First-principles data

hybrid DFT (HSE06) predicts that Cd3ZnS4 (space group R-3m, No. 166) (at 12 GPa) has a computed smallest direct gap of 1.135 eV and a median energy of the optical transitions of 6.067 eV. HISS gives LuBiAl2O6 (space group P4/mmm, No. 123) a computed smallest direct gap of 5.206 eV. B1WC predicts that Zn2TlAlCl4 (space group Cm, No. 8) (lattice fixed to that of Hg2TlAlCl4) has a computed smallest direct gap of 1.715 eV. LC-ωPBE predicts that C2HCl5 (space group Pnma, No. 62) (at 1 GPa) has a computed smallest direct gap of 12.29 eV. hybrid DFT (HSE06) predicts that CsSn2Br5 (space group I4/mcm, No. 140) (ε_[110] = +3%, uniaxial) has a computed smallest direct gap of 3.333 eV. Experiment gives unstrained CsSn2Br5 (I4/mcm) an optical gap of 3.3 eV (powder, diffuse reflectance). SCAN0 predicts that Hg3CdSe2Te2 (space group R3m, No. 160) has a computed smallest direct gap of 0.496 eV. RS-DDH predicts that Cs2PtIClBr2 (space group Pm, No. 6) has a computed smallest direct gap of 4.414 eV. PBEsol+D3 gives C38H22 (space group P21/c, No. 14) (at 1 GPa) a computed smallest direct gap of 1.352 eV. GW (G₀W₀@HSE06) predicts that BaSrSnO4 (space group Cmc21) has a computed smallest direct gap of 5.259 eV. evGW@r2SCAN predicts that silver bismuth telluride (space group R3m, No. 160) has a computed smallest direct gap of 1.170 eV. As measured, AgBiTe2 (rocksalt (B1), Fm-3m) has a band gap of 0.3 eV. optB88-vdW predicts that C10H6Br6N2O2 (space group P-1, No. 2) has a computed smallest direct gap of 2.149 eV. GW (G₀W₀@r2SCAN) predicts that C2H10N2OSe3W (space group P21/c, No. 14) has a computed smallest direct gap of 3.900 eV. HISS+SOC predicts that KNa4I5 (space group Immm) has a computed smallest direct gap of 4.622 eV. hybrid DFT (HSE06) gives lithium metasilicate (space group Cmc21, No. 36) a computed smallest direct gap of 7.534 eV. hybrid DFT (HSE06) predicts that SrCaMg4O6 (space group C2/m) (+1.5% biaxial strain in the (001) plane) has a computed smallest direct gap of 4.845 eV, an energy relative to the unstrained cell of 4.405 meV/atom and a mean in-plane stress, positive in tension of 4.092 GPa. HSE12s gives In4Ga2AlAs7 (space group C2, No. 5) (+1.6% biaxial strain parallel to (001)) a computed smallest direct gap of 0.779 eV. r2SCAN+rVV10 predicts that C12H24N2S2 (space group P-1) (at 1.5 GPa) has a computed smallest direct gap of 2.189 eV. hybrid DFT (HSE06) gives CaLa2PbO6 (space group R-3, No. 148) (lattice fixed to that of CaLa2GeO6) a computed smallest direct gap of 5.922 eV. hybrid DFT (HSE06) predicts that Zr3TiS8 (space group Cmmm, No. 65) has a computed smallest direct gap of 1.019 eV. MN15 gives scandium thiophosphate (space group P-1, No. 2) (-2.25% biaxial strain in (001), no Poisson relaxation) a computed smallest direct gap of 4.571 eV. hybrid DFT (HSE06) gives In2Al2As3Sb (space group R3m, No. 160) (lattice fixed to that of In2Al2P3Sb) a computed smallest direct gap of 0.522 eV. hybrid DFT (HSE06) gives GeSi2 (space group P-3m1, No. 164) (+1.2% biaxial strain parallel to (0001)) a computed smallest direct gap of 0.963 eV, an energy relative to the unstrained cell of 3.957 meV/atom and a mean in-plane stress, positive in tension of 2.626 GPa. hybrid DFT (HSE06) gives LiYPo2 (space group R-3m, No. 166) a computed smallest direct gap of 2.523 eV. hybrid DFT (HSE06) gives PbSnS2 (space group Amm2, No. 38) a computed smallest direct gap of 1.314 eV. TASK gives Ba2Ge2AsP3 (space group C2, No. 5) a computed smallest direct gap of 1.550 eV. HSE06@PBE predicts that perovskite KZnF3 (space group Pm-3m) (+2.4% biaxial strain in the (110) plane, other dimensions held) has a computed smallest direct gap of 7.386 eV. hybrid DFT (HSE06) gives Cs2AgSbF6 (space group Fm-3m, No. 225) a computed smallest direct gap of 4.449 eV and a median energy of the optical transitions of 11.95 eV. HSE12 predicts that TlSe-type InGaTe2 (space group I4/mcm, No. 140) (ε_[100] = +3%, uniaxial) has a computed smallest direct gap of 0.452 eV. hybrid DFT (HSE06) predicts that Bi2InO4F (space group C2/m, No. 12) has a computed smallest direct gap of 3.439 eV and a median energy of the optical transitions of 7.559 eV. vdW-DF gives WInO4 (space group P-3m1, No. 164) a computed smallest direct gap of 4.231 eV. hybrid DFT (HSE06) predicts that CsHTe (space group P21/m) has a computed smallest direct gap of 3.388 eV. hybrid DFT (HSE06) predicts that Y6ScGaN8 (space group P2/m, No. 10) has a computed smallest direct gap of 1.316 eV and a median energy of the optical transitions of 6.680 eV.